First-principles data

With HSE06, we obtain for CsMnCl3 (Pm-3m) a narrowing of the HSE06 gap on aligning the spins of 1.71 eV and a HSE06 gap with parallel spins of 3.54 eV.

Calculations on LuCuMgS3 (Cmcm) with HSEsol yield a volume of 17.2 Å³/atom.

With the learned potential PET-MAD, at its own relaxed structure and not DFT's, we obtain for tetragonal NaLa₂AlO₅ (I4/mcm) a volume, as a learned potential alone relaxes it of 14.35 Å³ per atom, a formation energy, as a learned potential alone relaxes it of -3.207 eV per atom and an energy above rivals, as a learned potential alone relaxes it of 103 meV per atom.

With HSE06, we obtain for tetragonal CoSbO₄ (I4₁md) a theoretical band gap of 3.49 eV.

Calculations on orthorhombic KNa₅O₃ (Imm2) with HSE06 yield a net magnetic moment of 0.00 μB/atom.

With r2SCAN+rVV10, we obtain for orthorhombic BiAuSCl₂ (Cmcm) a net magnetic moment of 0.00 μB/atom.

Calculations on monoclinic Pb₂YRuO₆ (C2/m) with r²SCAN yield a density of 8.37 g/cm³, an energy above competing phases of 41 meV/atom and a cohesive energy of 5.18 eV/atom.

Calculations on tetragonal RbCoO₂ (I4̄2d) with r2SCAN+rVV10 yield a net magnetic moment of 0.00 μB/atom.

Calculations on LaY4N5 (R-3m) with r²SCAN yield a volume of 15.4 Å³/atom.

Calculations on orthorhombic CsThBrCl₃F (Pnma) with r2SCAN+rVV10 yield a net magnetic moment of 0.00 μB/atom.

Calculations on tetragonal Na₂V₂OSe₂ (I4/mmm) with r2SCAN+rVV10 yield a net magnetic moment of 0.00 μB/atom.

Calculations on tetragonal V₂As (P4/nmm) with PBEsol yield a formation energy of -0.48 eV/atom.

Calculations on rhombohedral RbPbBr₃ (R3̄) with r2SCAN+rVV10 yield a density of 4.41 g/cm³, an energy above competing phases of 52 meV/atom and a cohesive energy of 3.08 eV/atom.

Calculations on β-Si₃N₄ (P6₃/m) with PBE yield a volume of 10.6 Å³/atom. Experiment gives it a volume of 10.40 Å³/atom (295 K, diffraction).

Calculations on orthorhombic LiAgMnS₂ (I2₁2₁2₁) with HSE06 (remark: from a coarse k-mesh) yield a mean altermagnetic splitting in HSE06 of 0.047 eV.

With r2SCAN+rVV10, we obtain for Mg2Cd3S5 (R3m) a formation energy of -1.13 eV/atom.

Calculations on orthorhombic LaRhPtSi (Cmcm) with r²SCAN yield a volume of 19.4 Å³/atom.

Calculations on hexagonal LaZnSi (P6̄m2) with r²SCAN yield a volume of 22.6 Å³/atom.

With r²SCAN, we obtain for cubic AcCuO₃ (Pm3̄m) a formation energy of -2.28 eV/atom.

Calculations on BaHgSe2 (Pnma) with r2SCAN+rVV10 yield a density of 6.60 g/cm³ and a cohesive energy of 3.43 eV/atom.

With r²SCAN, we obtain for monoclinic Li₂Co₂SnS₅ (C2) a volume of 20.3 Å³/atom.

Calculations on monoclinic KVP₂S₇ (C2) with r²SCAN yield a spin polarisation of a current along its best direction of 0.0 %, a largest altermagnetic splitting of 0.00 eV and a mean altermagnetic splitting of 0.000 eV.

With r2SCAN+U, we obtain for BaMg2Mo3O12 (R-3c) a net magnetic moment of 0.00 μB/atom.

Calculations on layered perovskite K₂MgF₄ with r2SCAN+rVV10 yield a theoretical least direct gap of 7.65 eV.